First-principles data

PET-OMAD-S (machine-learned potential) run on MgGeO3 (space group Pbca), -0.75% biaxial strain in the (001) plane finished: cell volume per atom = 11.2 Å3/atom; vs lab value: unstrained MgGeO3 (C2/c): volume 10.88 Å³/atom (293 K, diffraction)
r2SCAN meta-GGA run on Nb6MoPd (space group Cmmm) finished: cell volume per atom = 17.3 Å3/atom
DFT (PBEsol) run on Rh4Cu6NiRu (space group P-1) finished: cell volume per atom = 12.3 Å3/atom
r2SCAN+D3(BJ) run on SiI3At (space group Pmn21) finished: cell volume per atom = 44.5 Å3/atom
DFT (PBEsol) run on Ta₅Cr₃ (space group P4/mmm) finished: cell volume per atom = 15.2 Å3/atom
DFT (PBEsol) run on Na2MgSnCl6 (space group R3) finished: cell volume per atom = 24.8 Å3/atom
MACE-MPA-0 (machine-learned potential) run on Ba₃SrTaNbO₉ (space group P3m1), +2% biaxial strain parallel to (0001) finished: cell volume per atom = 16.5 Å3/atom
r2SCAN meta-GGA run on Ba₄TeSI₂ (space group Imma) finished: cell volume per atom = 40.4 Å3/atom
PET-OMat-S (machine-learned potential) run on TaMoIrRh (space group Pmmm) finished: cell volume per atom = 15.4 Å3/atom
HSE06 hybrid DFT run on Zn₂HgSe₂Te (space group Cm) finished: cell volume per atom = 26.9 Å3/atom
DFT (PBEsol) run on Hf₂CrSi₂ (space group C2/m), spin-restricted finished: cell volume per atom = 15.7 Å3/atom
DFT-LDA run on K2NiF4-type C2S (space group I4/mmm), P = 8 GPa finished: cell volume per atom = 9.9 Å3/atom; vs lab value: Ca2SiO4 (P21/c) at ambient pressure: volume 12.37 Å³/atom (diffraction)
PET-MAD-S 1.6 (machine-learned potential) run on LaAgIn5 (space group P4/mmm), -0.75% biaxial strain in the (001) plane finished: cell volume per atom = 25.5 Å3/atom
PET-OMAD-S (machine-learned potential) run on HfTi₃C₃Si (space group R3m), uniaxial strain ε = -0.5% along [0001] finished: cell volume per atom = 12.0 Å3/atom
SevenNet-0+D3(BJ) (machine-learned potential) run on BeZnSiGeAs4 (space group C2), I-4 order finished: cell volume per atom = 20.4 Å3/atom
rev-vdW-DF2 run on indium(III) sulfide (space group R3̄m) finished: cell volume per atom = 24.4 Å3/atom; vs lab value: In2S3 (R-3c): volume 21.83 Å³/atom (diffraction)
PET-OMat-S (machine-learned potential) run on Nd₂Ru₂Al₂C (space group C2/m) finished: cell volume per atom = 19.5 Å3/atom
DFT (PBEsol) run on ZrTiO4 (space group I-4m2) finished: cell volume per atom = 12.7 Å3/atom
MS-PBEl run on mercury(II) oxide (space group P6₃mc) finished: cell volume per atom = 18.2 Å3/atom; vs lab value: HgO (Imm2): volume 16.13 Å³/atom (diffraction)
HSE06 hybrid DFT run on Li₁₄Mn₂O₉ (space group P3̄) finished: cell volume per atom = 9.3 Å3/atom
Stillinger-Weber (force field) run on HgCdSTe (space group R3m) finished: cell volume per atom = 29.1 Å3/atom
B3LYP run on silver thiogallate (space group P3m1) finished: cell volume per atom = 20.1 Å3/atom; vs lab value: AgGaS2 (I-42d): volume 21.15 Å³/atom (diffraction)
DFT-LDA run on TaMoWReSe₈ (space group Pmm2) finished: cell volume per atom = 19.3 Å3/atom
DFT (PBEsol) run on Fe₄O₅ (space group I4/m) finished: cell volume per atom = 11.1 Å3/atom; vs lab value: Fe4O5 (Cmcm): volume 9.94 Å³/atom (diffraction)